Calculated properties

Li2NbSe2 in P-4m2, no. 115, +2.4% biaxial strain in the (001) plane, other dimensions held
functional: DFT (r2SCAN)
mean nearest-neighbour distance: 2.587 Å
minimum first-shell coordination distance d_min of Li: 2.624 Å
first-shell Li bond distance (max.): 2.624 Å

strontium titanium trioxide in P63/mmc, no. 194, +2.4% biaxial strain in the (0001) plane
functional: rigid-ion Morse (force field)
ΔE vs. the undeformed cell: 13.40 meV atom⁻¹
average in-plane stress (σxx + σyy)/2 (tensile > 0): 6.838 GPa

Cu2GaInO4 in P-3m1, no. 164
functional: PBE+U
K0: 126 GPa

cobaltous sulfide in P4/nmm, no. 129
functional: DFT (LDA)
net magnetic moment μ: 0.12 μB per atom

Ba2BiNbO6 in Amm2, no. 38
functional: DFT (PBE)
wavenumber of the lowest-lying optical phonon at the Brillouin zone centre (negative if imaginary): 38.67 cm⁻¹

GeHf2O6 in C222, no. 21, +2% biaxial strain in the (100) plane, other dimensions held
functional: DFT (PBE)
mean nearest-neighbour distance: 1.868 Å
minimum first-shell coordination distance d_min of Ge: 1.786 Å
first-shell Ge bond distance (max.): 1.786 Å

chalcopyrite copper indium selenide in I-42d, no. 122, +4.5% uniaxial strain along [110], other dimensions held
functional: DFT (PBE)
mean nearest-neighbour distance: 2.526 Å
minimum first-shell coordination distance d_min of Cu: 2.477 Å
first-shell Cu bond distance (max.): 2.507 Å

CNNbTa in P4/mmm, no. 123, +1.2% biaxial strain in the (100) plane
functional: DFT (r2SCAN)
density of states N(E) averaged over approximately EF ± 0.2 eV: 0.389 states/eV per atom
average Fermi velocity: 8.626 10⁵ m/s
ΔE vs. the undeformed cell: 5.743 meV atom⁻¹
average in-plane stress (σxx + σyy)/2 (tensile > 0): 7.157 GPa

Zn2HfSiO6 in R3
functional: MACE-MPA-0 (machine-learned potential)
G_Hill: 28.58 GPa
VRH Young's modulus: 79.77 GPa
second-order elastic constant C11: 279.1 GPa
second-order elastic constant C12: 121.7 GPa
second-order elastic constant C13: 51.66 GPa
second-order elastic constant C33: 186.6 GPa

NiAs-type aluminum monophosphide in P63/mmc, no. 194, +1% biaxial strain in the (0001) plane
functional: DFT (PBEsol)
V/N: 16.1 Å^3/atom

NiPtSi4Zr2 in Pm, no. 6
functional: DFT (LDA)
V/N: 15.6 Å^3/atom

layered perovskite caesium antimony bromide
functional: PBE+D4
calculated minimum vertical band gap: 1.847 eV
expt.: optical gap 2.66 eV (powder, exciton absorption peak)